First-principles data

Compound  Space group  System  Method  Remark  Atomic volume [Å³ per atom]  expt.
orthorhombic Mn2CoNi  Pmmm, #47  P = 12 GPa  PBEsol  -  10.1  -
monoclinic ScTaPb2Ge2  C2, #5  -  CHGNet 0.3.0 (machine-learned potential)  -  21.9  -
rhombohedral ordered AlP0.5As0.5  R3m, #160  (0001) in-plane biaxial strain of -1.2%  PBEsol  -  21.3  -
orthorhombic In2GaP3  Imm2, #44  -  LDA  -  23.1  -
CdMg2Sb2  P-3m1  -  PW91  -  27.7  -
rhombohedral Ir3NiSi4  R3, #146  -  PBEsol  -  12.8  -
tetragonal CdGe2CuO4  P4mm, #99  P = 1 GPa  rev-vdW-DF2  -  13.8  -
TaV2WO8  Cmm2  -  SevenNet-l3i5 (machine-learned potential)  not the ground state; doubtful: it relaxed to a cell whose proportions differ from the given one's by over 8%  11.5  -
TiTaW2  P-3m1  -  LAK  -  17.0  -
rocksalt bismuth monoselenide  -  -  PBE  -  29.2  volume = 26.87 Å³/atom (diffraction)
cubic Li4CoF7  F-43m, #216  -  PBEsol  -  12.2  -
Nb2ZrO6  Immm  -  SevenNet-0 (machine-learned potential)  -  10.9  -
2H-gallium monoarsenide  -  -  GFN1-xTB (tight binding)  -  24.1  GaAs (F-43m): volume = 22.59 Å³/atom (diffraction)
orthorhombic MgSnSiO5  Amm2, #38  uniaxial [001] strain of +1.6%  r²SCAN  -  11.2  -
orthorhombic YTiFe2Co2  Imm2, #44  -  PBE  doubtful  14.3  -
TiVGe4  F222  +0.8% uniaxial strain along [100]  PBE  -  15.6  -
hexagonal palladium disulfide  P6_3/mmc, #194  -  LDA  -  19.3  PdS2 (Pbca): volume = 18.99 Å³/atom (diffraction)
rhombohedral Hg2Zn5S6Te  R3m, #160  (0001) in-plane biaxial strain of -2%  LDA  -  21.2  -
rhombohedral Li2TaNbO6  R-3, #148  uniaxial [0001] strain of +0.75%  PBE  -  10.9  -
orthorhombic ordered W0.75Mo0.25O3  Amm2, #38  uniaxial [010] strain of +2.4%  PET-MAD-S 1.6 (machine-learned potential)  -  14.1  -
monoclinic Cu2P2S7  C2/m, #12  -  PBEsol  -  19.9  -
TaNbN2  Imm2  -  PET-MAD-S 1.6 (machine-learned potential)  -  10.8  -
orthorhombic HfZr2Nb2N5  Immm, #71  (001) in-plane biaxial strain of +2%  PBEsol  -  11.4  -
Si7C9  Pmm2  at 1.5 GPa  rVV10  -  13.4  -